Computed values

C14H10N4O3 (P-1) was studied in HSE, where its calculated band-gap energy equals 2.24 eV. monoclinic NpNa₂Cs₂Se₄ (C2/m) was studied in r2SCAN+rVV10, where its magnetic moment at the Np site equals 3.10 μ_B. Within r²SCAN, cubic SnFeW (F-43m) is found to have a Pugh's ratio B/G of 2.41, a vl of 5.15 km/s, a transverse sound velocity of 2.66 km/s, a Debye sound velocity vD of 2.98 km/s, a Debye temperature of 347 K and a κL,min of 0.89 W/(m·K). Within r²SCAN, orthorhombic Mn₂CrB₄ (Immm) is found to have an unsigned quadrupole coupling constant (QCC) of Mn of 5.20 MHz and a frequency of the uppermost Mn NQR line of 1.52 MHz. orthorhombic RhTaTi (Cmcm) was studied in r²SCAN, where its color coordinate L* equals 81, its CIE 1976 a* coordinate equals -1, its CIE b* equals 4 and its chroma (C*ab) equals 4. Within r²SCAN, tetragonal GaAg₂GeS₄ (I-4) is found to have a mean net atomic charge of Ag from Bader analysis of 0.44 e, a mean net atomic charge of Ga from Bader analysis of 1.31 e, a mean net atomic charge of Ge from Bader analysis of 1.07 e and a mean net atomic charge of S from Bader analysis of -0.82 e. monoclinic Pt₃Pd₂Mg₂ (C2/m) was studied in r²SCAN, where its nearest-neighbour Pt–Pt distance equals 2.70 angstrom, its closest Mg–Pd contact distance equals 2.72 angstrom and its closest Mg–Pt contact distance equals 2.73 angstrom. Within r²SCAN, MgIn5 (C2/m) is found to have a (ρλ)_max (worst transport axis) of 10.2 ×10⁻¹⁶ Ω m². monoclinic PaK₂RbS₄ (P2/m) was studied in r2SCAN+rVV10, where its VB1–VB2 splitting equals 0.35 eV. Within r²SCAN, hexagonal Cu₁₉La₅P₁₂ (P-62m) is found to have a Fermi-level density of states of 0.25 per eV per atom. Within r2SCAN+U+rVV10, tetragonal FeCdCl₄ (I-4) is found to have a net magnetization of 0.00 μ_B/atom. monoclinic Zn₄Mg₅Ba₂ (C2/m) was studied in r²SCAN, where its number of electrons in occupied 5p states per Ba atom equals 6.0, its mean energy of the filled barium 5p states measured from the Fermi level equals -14.09 eV, its number of electrons in occupied 3d states per Zn atom equals 10 and its mean energy of the filled zinc 3d states measured from the Fermi level equals -7.48 eV. cubic TcTi (Pm-3m) was studied in r²SCAN, where its optical reflectivity R at 450 nm equals 54 %, its optical reflectivity R at 550 nm equals 49 %, its optical reflectivity R at 633 nm equals 46 % and its optical reflectivity R at 650 nm equals 45 %. monoclinic Au₂Ba₃As₄ (C2/m) was studied in r2SCAN+rVV10 (remark: metallic, and in good metals electrons carry most of the heat), where its Pugh's ratio B/G equals 1.90, its vl equals 3.48 km/s, its transverse sound velocity equals 1.93 km/s, its Debye sound velocity vD equals 2.15 km/s, its Debye temperature equals 212 K and its κL,min equals 0.45 W/(m·K). Within r²SCAN, monoclinic AuRh₂Mg₈ (C2/m) is found to have a mean Mg Bader volume of 7.0 Å^3, a mean Rh Bader volume of 47.3 Å^3 and a mean Au Bader volume of 47.2 Å^3. orthorhombic CdB₅O₇F₃ (Cmc2₁) was studied in HSE, where its calculated band-gap energy equals 6.59 eV. Within r²SCAN, rhombohedral NiCo₂Nb (R-3m) is found to have a ΔHf of -0.12 eV per atom. karrooite (MgTi2O5) (Cmcm) was studied in r²SCAN, where its linear pressure coefficient of Eg equals 8.5 meV/GPa, its calculated ∂Eg/∂(ln V) equals -1.49 eV, its calculated dE_g^dir/d ln V equals -1.64 eV and its B equals 176 GPa. In the lab, it shows a bulk modulus of 167 GPa (single crystal, high-pressure single-crystal X-ray diffraction to 8 GPa). Within r²SCAN, tetragonal Pd₂NiCo (P4/mmm) is found to have a (ρλ)_max (worst transport axis) of 7.94 ×10⁻¹⁶ Ω m² and a transport spin polarization Pt of 28 %. Within r²SCAN, monoclinic SrZrAs₂O₈ (C2/m) is found to have a VB1–VB2 splitting of 0.20 eV. tetragonal Pt₂HfSr (P4/mmm) was studied in r²SCAN, where its color coordinate L* equals 77, its CIE 1976 a* coordinate equals -2, its CIE b* equals 13 and its chroma (C*ab) equals 13. Within r²SCAN, tetragonal RhTa₃ (P4/mmm) is found to have a number of electrons in occupied 5d states per Ta atom of 4.0, a mean energy of the filled tantalum 5d states measured from the Fermi level of -2.52 eV, a number of electrons in occupied 4d states per Rh atom of 8.2 and a mean energy of the filled rhodium 4d states measured from the Fermi level of -3.56 eV. orthorhombic CuZr₃C (Cmcm) was studied in r²SCAN, where its bare intraband plasma frequency ħω_p equals 2.85 eV, its unscreened plasma energy (minimum over polarisation directions) equals 2.60 eV, its lowest plasmon energy equals 16.93 eV, its −ε′/ε″ (633 nm) equals 0.36, its solar absorptance αs (opaque) equals 46 % and its luminous transmittance T_lum for a 10 nm thin film equals 38 %. trigonal SrCdS₂O₈ (P-3) was studied in r2SCAN+SOC, where its r²SCAN bandgap including SOC equals 5.13 eV.